Crystal & Space group & Case & expt. & Theory & Result \\
\hline
ZrC & P6$_{3}$mc, No. 186 & - & ZrC (Fm-3m): volume = 12.98 Å³/atom (298 K, diffraction) & r²SCAN & cell volume per atom 16.4 Å³/atom \\
alpha-Zr & P6$_{3}$/mmc, No. 194 & uniaxial strain ε = -0.5% along [0001] & unstrained Zr (hexagonal, P63/mmc): density = 6.49 g/cm³; unstrained Zr (α, P63/mmc): a = 3.23, c = 5.14 Å & PBE & a 3.236 Å; unit cell dimension c 5.153 Å; mass per unit volume 6.482 g/cm³; average nearest-neighbor distance ⟨d$_{NN}$⟩ 3.183 Å; shortest Zr–neighbor distance in the first coordination shell 3.183 Å; longest Zr bond length in the first coordination shell 3.236 Å \\